DFT results

| Formula | Space group | experimental value | Method | Result |
|---|---|---|---|---|
| Mg2NaCsAs2 | P4mm | - | r²SCAN+rVV10 | energy offset between the first and second valence bands 0.00 eV |
| TiTe2 | R-3m | TiTe2 (P-3m1): band gap = 0 eV (metallic, no gap) | r²SCAN+rVV10 | calculated band-gap energy (incl. SOC) 0.00 eV |
| InV2O6 | P-1 | - | HSE06 hybrid DFT | maximum absolute local magnetic moment on V (atomic-sphere integration) 0.72 μB |
| C15H9BrN2O3S | P-1 | - | r²SCAN+rVV10 | first-neighbor distance r(C–H) 1.08 Å; first-neighbor distance r(C–O) 1.22 Å; first-neighbor distance r(O–N) 1.22 Å; first-neighbor distance r(C–N) 1.30 Å; nearest-neighbour C–C distance 1.38 Å; first-neighbor distance r(C–S) 1.72 Å |
| Tl3SbCl6 | P2_1/c | - | r²SCAN+rVV10 | n(Cl 3p) per atom summed over filled states 5.4; Cl 3p-band center vs. VBM (occupied states) -2.85 eV |
| A-site-ordered perovskite Fe4Cu3CeO12 | - | - | r²SCAN+U | D(EF) 0.30 per eV per atom |
| Sc4CSb2 | I4/mmm | - | r2SCAN meta-GGA | magnitude of ms(Sc) with SOC 0.16 μB; total ms (with SOC) 1.27 μB per formula unit |
| AlZnCa | C2/m | - | r2SCAN meta-GGA | E_form -0.34 eV atom⁻¹ |
| UK2Sb2Se6 | C2/m | - | r²SCAN+rVV10 | energy separation to the next valence band of the same spin 0.11 eV |
| Cs2PaPuS4 | P2/m | - | HSE06 hybrid DFT | calculated VBM–CBM gap 0.00 eV |
| FePt12Sn3 | P4/mmm | - | r2SCAN meta-GGA | calculated VBM–CBM gap 0.00 eV |
| GaFe2O4 | C2/c | - | r²SCAN+U | bulk/shear modulus ratio 2.61; longitudinal wave velocity 7.36 km s⁻¹; transverse acoustic velocity 3.71 km s⁻¹; mean sound speed 4.16 km s⁻¹; Debye characteristic temperature 563 K; theoretical minimum κL 1.7 W m⁻¹ K⁻¹ |
| La2PtCu3Ga4 | P-4m2 | - | r2SCAN meta-GGA | n(La 5d) per atom summed over filled states 2.2; band center ε_5d − EF of occupied La states -2.44 eV; n(La 4f) per atom summed over filled states 0.2; band center ε_4f − EF of occupied La states -1.82 eV; n(Pt 5d) per atom summed over filled states 8.9; band center ε_5d − EF of occupied Pt states -3.51 eV |
| CrFeAc2O6 | P4/mmm | - | r²SCAN+U | total magnetic moment per atom 0.00 μB/atom |
| MgPt7Sn2P2 | I4/mmm | - | r2SCAN meta-GGA | L* value 81; CIELAB red-green coordinate a* 0.00; colour coordinate b* 1; CIELAB chroma 1 |
| GaTiMn2 | Fm-3m | - | r2SCAN meta-GGA | R(450 nm) 43 %; R(550 nm) 49 %; R(633 nm) 55 %; R(650 nm) 55 % |